First-principles data

[PET-MAD-S 1.6 (machine-learned potential)] GaAlPSb (space group Pmm2), +2% biaxial strain in the (010) plane: volume per atom = 25.2 Å³/atom
[DFT-r2SCAN] ordered Ba0.5Ca0.5IrGe3 (space group Amm2), P = 12 GPa: volume per atom = 18.4 Å³/atom
[DFT-r2SCAN] Ti2Ni3Al (space group P4/mmm): volume per atom = 12.9 Å³/atom
[DFT-PBEsol] Ba2B2S5 (space group P1): volume per atom = 27.5 Å³/atom
[MS-PBEl] Sr2AgMg (space group Amm2): volume per atom = 36.7 Å³/atom
[DFT-r2SCAN] ScZrPSe (space group R3m): volume per atom = 19.7 Å³/atom
[DFT-HSE06] LiCd2GaO4 (space group I-42m): volume per atom = 13.6 Å³/atom
[DFT-PBEsol] ZrPtSi (space group Pnma): volume per atom = 16.1 Å³/atom; vs experimental value: volume 16.17 Å³/atom (295 K, diffraction)
[DFT-PBEsol] ordered LaZnAl2Si0.5Ge0.5 (space group Amm2): volume per atom = 19.2 Å³/atom
[HSE12s+SOC] BaCu4As2 (space group Cmmm), -1.2% biaxial strain in the (100) plane: volume per atom = 18.7 Å³/atom; vs experimental value: unstrained BaCu4As2 (R-3m): volume 18.09 Å³/atom (diffraction)
[DFT-r2SCAN] Pd2In3 (space group P-3m1), +1.2% uniaxial strain along [0001]: volume per atom = 20.1 Å³/atom
[MACE-MPA-0 (machine-learned potential)] SrWO4 (space group R-3m): volume per atom = 12.7 Å³/atom